silicon disulfide (SiS₂) (P3₂21), under 3 GPa
functional: PET-OMAD-S (machine-learned potential)
frequency of the lowest Γ-point optical mode (negative values denote imaginary frequencies): 75.00 cm⁻¹

ScTi₂InN (P4/mmm)
functional: PET-OMat-S (machine-learned potential)
mean atomic volume: 16 Å³ per atom

SrScInSnO₆ (R3)
functional: MACE-MPA-0 (machine-learned potential)
G_VRH: 57.10 GPa
isotropic Young's modulus in the Voigt–Reuss–Hill (VRH) scheme: 149.6 GPa
C11: 234.4 GPa
C12: 105.0 GPa
C13: 79.82 GPa
C33: 191.3 GPa

Rb2LiBi (Cmcm)
functional: r2SCAN
mean atomic volume: 42 Å³ per atom

TiNbCuAl₅ (P4/mmm)
functional: PET-OMat-S (machine-learned potential)
remark: without LO-TO splitting
top zone-centre optical mode: 346 cm⁻¹

IrRu (I4₁/amd)
functional: r2SCAN
mean NN distance: 2.695 Å
unit-cell parameter a: 3.813 Å
lattice parameter c: 7.620 Å
average of the 12 shortest interatomic distances from the Ru site: 2.695 Å

BaCaCO3F2 (P63/mmc)
functional: HSE06+BSE
EB of the lowest-lying direct exciton: 2.224 eV
BSE refractive index at 589 nm: 1.721

Ti₃S₂Se₄ (P-3m1)
functional: r2SCAN+D3(BJ)
density ρ: 4.634 g/cm³
mean NN distance: 2.502 Å
unit-cell parameter a: 3.486 Å
lattice parameter c: 17.82 Å
average of the 6 shortest interatomic distances from the Ti site: 2.502 Å

diamond (carbon), +1.2% strain applied along the [111] axis
functional: LDA
mean atomic volume: 6 Å³ per atom
measured: unstrained C (Fd-3m): volume = 5.67 Å³/atom (303 K, diffraction)

Ba₂BN₂I (R-3m)
functional: r2SCAN
electron effective mass m*: 0.40 m_e

rhombohedral BaBiO3 (R-3), +2.25% biaxial strain in the (11-20) plane, other dimensions held
functional: PET-MAD-S 1.6 (machine-learned potential)
average in-plane normal stress (+ tensile, − compressive): 5.107 GPa

ordered Hg₀.₂₅Zn₀.₇₅S₀.₇₅Te₀.₂₅ (R3m), +0.8% strain applied along the [1-100] axis
functional: HSE06
strain-induced change in total energy: 0.346 meV/atom
σ_uniaxial (tensile > 0): 0.593 GPa

VNiPt₂ (P4/mmm)
functional: rev-vdW-DF2+SOC
net magnetic moment μ: 0.3 μB/atom

La₂MnFeO₆ (R-3)
functional: PBEsol
remark: without LO-TO splitting
top zone-centre optical mode: 611 cm⁻¹

Sc₃PTe₂ (I4/mmm), same cell size and shape as In₃PTe₂
functional: r2SCAN
remark: doubtful: it relaxed to a cell whose proportions differ from the given one's by over 8%
frequency of the lowest Γ-point optical mode (negative values denote imaginary frequencies): 45.29 cm⁻¹

Ir₃Rh (P4/mmm)
functional: r2SCAN+SOC
mean atomic volume: 14 Å³ per atom